First-principles data

According to PBE+D3(BJ), rhombohedral Sb2Se3 (R-3m) has a density of 6.085 g/cm³, a mean distance to the nearest neighbour of 2.836 Å, a lattice constant a of 4.024 Å, a lattice constant c of 28.05 Å and a mean distance from the Se site to its first shell of neighbours of 2.889 Å. Measurements on Sb2Se3 (R-3m) find a = 4.02 Å (film, 15 nm, RHEED). Measurements on Sb2Se3 (orthorhombic, Pnma) find a density of 5.81 g/cm³. At the DFT (PBEsol) level, Zn3Co3As2 (Pmm2, No. 25) shows a density of 8.023 g/cm³, a mean distance to the nearest neighbour of 2.328 Å, a lattice constant a of 3.785 Å, a lattice constant b of 6.494 Å, a lattice constant c of 4.402 Å and a mean distance from the Co site to its 12 nearest neighbours of 2.675 Å. According to DFT (PBE), Bi (P63/mmc) has a density of 10.97 g/cm³, a mean distance to the nearest neighbour of 3.524 Å, a lattice constant a of 3.524 Å, a lattice constant c of 5.883 Å and a shortest distance from Bi to another atom of 3.524 Å. As measured, Bi (R-3m) has a density of 9747 kg/m³. At the DFT (r2SCAN) level, NiIrSi2 (Pmn2_1, No. 31) shows a density of 9.602 g/cm³, a mean distance to the nearest neighbour of 2.351 Å, a lattice constant a of 3.449 Å, a lattice constant b of 5.230 Å, a lattice constant c of 5.888 Å and a mean distance from the Ni site to its 10 nearest neighbours of 2.565 Å. According to DFT (PBE), CsNiFeAs2 (I-4m2) has a density of 5.901 g/cm³, a mean distance to the nearest neighbour of 2.600 Å, a lattice constant a of 3.840 Å, a lattice constant c of 15.16 Å and a mean distance from the Cs site to its 20 nearest neighbours of 3.935 Å. At the DFT (PBEsol) level, cubic perovskite NbBaO3 (Pm-3m, No. 221) shows a density of 6.833 g/cm³, a mean distance to the nearest neighbour of 2.206 Å, a lattice constant a of 4.074 Å and a mean distance from the Ba site to its 12 nearest neighbours of 2.881 Å. As measured, NbBaO3 (Pm-3m) has a = 4.039 Å (diffraction). According to DFT (PBEsol), Ga2InP3 (P3m1, No. 156) has a density of 4.406 g/cm³, a mean distance to the nearest neighbour of 2.395 Å, a lattice constant a of 3.932 Å, a lattice constant c of 19.54 Å and a mean distance from the P site to its 4 nearest neighbours of 2.421 Å. At the DFT (PBEsol) level, Ni2La (P6/mmm, No. 191) shows a density of 7.680 g/cm³, a mean distance to the nearest neighbour of 2.564 Å, a lattice constant a of 4.019 Å, a lattice constant c of 3.962 Å and a mean distance from the Ni site to its 3 nearest neighbours of 2.320 Å. At the DFT (PBEsol) level, RhPb2 (I4/mcm) shows a density of 13.25 g/cm³, a mean distance to the nearest neighbour of 2.886 Å, a lattice constant a of 6.677 Å, a lattice constant c of 5.816 Å and a mean distance from the Rh site to its 10 nearest neighbours of 2.891 Å. Measurements on it find a = 6.664, c = 5.865 Å (C16 type). At the DFT (PBEsol) level, AlIn2Sb3 (P3m1, No. 156) shows a density of 5.252 g/cm³, a mean distance to the nearest neighbour of 2.742 Å, a lattice constant a of 4.526 Å, a lattice constant c of 11.08 Å and a mean distance from the Sb site to its 4 nearest neighbours of 2.772 Å. According to DFT (PBE), NiCuAgPt (Pmmm, No. 47) has a density of 12.62 g/cm³, a mean distance to the nearest neighbour of 2.630 Å, a lattice constant a of 2.799 Å, a lattice constant b of 4.453 Å, a lattice constant c of 4.487 Å and a mean distance from the Ni site to its 12 nearest neighbours of 2.751 Å. According to DFT (r2SCAN), Ti2SiGe3 (Cm) has a density of 5.342 g/cm³, a mean distance to the nearest neighbour of 2.452 Å, a lattice constant a of 9.136 Å, a lattice constant b of 3.652 Å, a lattice constant c of 6.832 Å and a β of the conventional cell of 111.3 °. According to DFT (r2SCAN), AlScO3 (P6_3/mmc, No. 194) has a density of 3.850 g/cm³, a mean distance to the nearest neighbour of 1.913 Å, a lattice constant a of 3.220 Å, a lattice constant c of 11.52 Å and a mean distance from the Al site to its 5 nearest neighbours of 1.861 Å. As measured, AlScO3 (perovskite, Pnma) has a density of 4.28 g/cm³. At the DFT (PBEsol) level, SnAu2Eu (Fm-3m, No. 225) (+1.2% biaxial strain in the (110) plane) shows a density of 12.59 g/cm³, a mean distance to the nearest neighbour of 3.019 Å, a shortest distance from Eu to its first shell of neighbours of 3.045 Å, a longest distance from Eu to its first shell of neighbours of 3.063 Å and a strain normal to the (110) plane of -1.423 %. According to DFT (PBE), cubic PbCsBr3 (Pm-3m, No. 221) (-2.4% uniaxial strain along [110]) has a density of 4.469 g/cm³, a mean distance to the nearest neighbour of 3.227 Å, a shortest distance from Br to its first shell of neighbours of 2.994 Å, a longest distance from Br to its first shell of neighbours of 3.007 Å and a mean transverse strain of 0.903 %. In experiments on unstrained PbCsBr3 (orthorhombic, Pnma), the density is 4.87 g/cm³ (300 K). At the DFT (PBEsol) level, TiTaRuPt (Pmmm) shows a density of 14.31 g/cm³, a mean distance to the nearest neighbour of 2.718 Å, a lattice constant a of 3.681 Å, a lattice constant b of 4.000 Å, a lattice constant c of 4.136 Å and a mean distance from the Pt site to its 14 nearest neighbours of 2.915 Å.